Within r2SCAN+D3(BJ), orthorhombic antimony monohydride (Ama2) (remark: without LO-TO splitting) is found to have a highest zone-center phonon frequency of 1884 cm⁻¹. Within hybrid DFT (HSE06), tetragonal In2Ba3O6 (I4/mmm) (remark: without LO-TO splitting) is found to have a highest zone-center phonon frequency of 576 cm⁻¹. Within DFT (PBEsol), orthorhombic GaY3O6 (Cmc21) (at a pressure of 12 GPa) (remark: without LO-TO splitting) is found to have a highest zone-center phonon frequency of 699 cm⁻¹. Within HSE06+D3(BJ), 3R-niobium diselenide (R3m) (-1.5% [11-20] uniaxial strain) (remark: without LO-TO splitting) is found to have a highest zone-center phonon frequency of 308 cm⁻¹. Within hybrid DFT (HSE06), monoclinic NbVGe4 (C2/m) (remark: without LO-TO splitting) is found to have a highest zone-center phonon frequency of 263 cm⁻¹. Within DFT (PBEsol), post-perovskite magnesium metasilicate (shear strain of +3.38% between the [010] and [100] directions) (remark: without LO-TO splitting) is found to have a highest zone-center phonon frequency of 805 cm⁻¹. As measured, unstrained MgSiO3 (R-3) has a highest zone-centre phonon of 802 cm⁻¹ (powder, 293 K, Raman spectroscopy). Within PET-OMAD-S (machine-learned potential), tetragonal PdPtHf4 (P4/mmm) (+2.4% [001] uniaxial strain) (remark: without LO-TO splitting) is found to have a highest zone-center phonon frequency of 168 cm⁻¹. Within HSE12s, trigonal Zn2In7 (P-31m) (with the lattice vectors of In7Pb2) (remark: without LO-TO splitting) is found to have a highest zone-center phonon frequency of 92 cm⁻¹. Within HSE03, tetragonal Al4FeMn3 (P4/mmm) (remark: doubtful: it relaxed to a cell whose proportions differ from the given one's by over 8%; without LO-TO splitting) is found to have a highest zone-center phonon frequency of 321 cm⁻¹. Within r2SCAN+D3(BJ), monoclinic RhBiBr6 (C2) (remark: without LO-TO splitting) is found to have a highest zone-center phonon frequency of 242 cm⁻¹. orthorhombic ordered Mg0.5Hg0.5Te (Pmn21) was studied in DFT (PBEsol) (remark: without LO-TO splitting), where its highest zone-center phonon frequency equals 223 cm⁻¹. Within DFT (PBEsol), tetragonal Zn2AuZr3 (P4/mmm) (remark: without LO-TO splitting) is found to have a highest zone-center phonon frequency of 185 cm⁻¹. cubic Cu4AgTa (F-43m) was studied in HISS (remark: without LO-TO splitting), where its highest zone-center phonon frequency equals 358 cm⁻¹. Within r2SCAN+rVV10, KrCl2 (P42/mnm) (remark: without LO-TO splitting) is found to have a highest zone-center phonon frequency of 532 cm⁻¹. Within PET-MAD-S 1.6 (machine-learned potential), trigonal CdBa2O3 (P-3m1) (remark: without LO-TO splitting) is found to have a highest zone-center phonon frequency of 415 cm⁻¹. NbWSiC3 (P3m1) (-1.6% biaxial strain in the (10-10) plane) was studied in PET-OMat-S (machine-learned potential) (remark: without LO-TO splitting), where its highest zone-center phonon frequency equals 740 cm⁻¹. trigonal PbBaSO6 (P312) was studied in MACE-MPA-0+D3(BJ) (machine-learned potential) (remark: without LO-TO splitting), where its highest zone-center phonon frequency equals 653 cm⁻¹. Mo3Co (Cmmm) was studied in DFT (PBEsol) (remark: without LO-TO splitting), where its highest zone-center phonon frequency equals 279 cm⁻¹. tetragonal ordered AlP0.75As0.25 (P-4m2) was studied in hybrid DFT (HSE06) (remark: without LO-TO splitting), where its highest zone-center phonon frequency equals 473 cm⁻¹. Ba4LiZn (P4/mmm) was studied in hybrid DFT (HSE06) (remark: without LO-TO splitting), where its highest zone-center phonon frequency equals 218 cm⁻¹. rhombohedral ordered Zr0.25Ti0.75S2 (R-3m) was studied in DFT-LDA (remark: without LO-TO splitting), where its highest zone-center phonon frequency equals 378 cm⁻¹. SrLa2SnO6 (R3) (on the lattice of CaLa2SnO6) was studied in DFT (r2SCAN) (remark: without LO-TO splitting), where its highest zone-center phonon frequency equals 672 cm⁻¹. In4Al2NP5 (Pm) was studied in GFN1-xTB (tight binding) (remark: without LO-TO splitting), where its highest zone-center phonon frequency equals 415 cm⁻¹. tetragonal OsLaSi3 (I4mm) (biaxially strained by -1% in the (001) plane) was studied in DFT (PBEsol) (remark: without LO-TO splitting), where its highest zone-center phonon frequency equals 410 cm⁻¹.